Computed values

Compound  Space group  Functional  Calculated energy gap [eV]  experiment
rhombohedral perovskite cesium germanium iodide  -  r2SCAN  1.14  band gap 1.6 eV
B2O3  C2  HSE06  8.25  B2O3 (amorphous): optical gap 7.2 eV (UV absorption edge)
KSbO<sub>2</sub>  C2/c  GW (G0W0@r²SCAN)  3.78  -
potassium alanate  Cmcm  r2SCAN  2.88  -
LiBiSe2  P4/mmm  HSE06  0.00  -
SrHg<sub>2</sub>P<sub>2</sub>  P-3m1  HSE06  0.00  -
Y<sub>2</sub>C<sub>2</sub>HCl  C2/m  r²SCAN+rVV10  0.00  -
zinc-blende copper(I) iodide  -  HSE06  2.72  band gap 3.12 eV (γ, zincblende, 0 K, direct)
Li2MgPt  Fm-3m  PBE  0.00  -
SrSnGeSe3S  Ama2  G0W0 with spin-orbit coupling  2.26  -
CaMo<sub>2</sub>Al<sub>4</sub>H  I4/mmm  r2SCAN  0.00  -
Rb<sub>2</sub>NaAlBi<sub>2</sub>  Ibam  HSE06  1.03  -
CsNaPbF6  F-43m  r2SCAN  4.31  -
RaB<sub>2</sub>C<sub>2</sub>  I4/mcm  HSE06  0.39  -
KI<sub>3</sub>Cl<sub>2</sub>  P2/c  HSE06  1.97  -
CuTaO2F2  Cmcm  r²SCAN+rVV10  0.96  -
Ba2PbO3  C2  r2SCAN  2.54  -
LaTcB  P4/nmm  PBEsol  0.00  -
Na<sub>3</sub>Tl<sub>2</sub>Te  P-3m1  PBE  0.00  -
Ba<sub>2</sub>ZrPoO<sub>6</sub>  R-3  HSE06  3.79  -
KBaInI<sub>4</sub>  I2<sub>1</sub>2<sub>1</sub>2<sub>1</sub>  G0W0 with spin-orbit coupling  4.38  -
CaAg<sub>2</sub>Cl<sub>4</sub>  Cmmm  DD-r²SCANH with spin-orbit coupling  4.21  -
Na(H<sub>2</sub>S)(SeH)  C2/m  HSE06  4.07  -
K<sub>2</sub>HgF<sub>4</sub>  I4/mmm  HSE06  3.58  -
BiPaO<sub>4</sub>  R-3m  HSE06  4.25  -
cadmium selenite  R-3  HSE06  4.08  -
Li<sub>2</sub>VO<sub>2</sub>N  C2/m  HSE06  3.03  -
rubidium chromate  Pnma  HSE06  4.60  -
Cs<sub>2</sub>CdP<sub>2</sub>O<sub>7</sub>  C2/c  HSE06  5.74  -
SrLuTcH<sub>6</sub>  P6<sub>3</sub>mc  r2SCAN  2.70  -
AgCuZrS3  Pmma  HSE06  1.08  -
Ca<sub>2</sub>GeI<sub>6</sub>  R-3  HSE06  4.02  -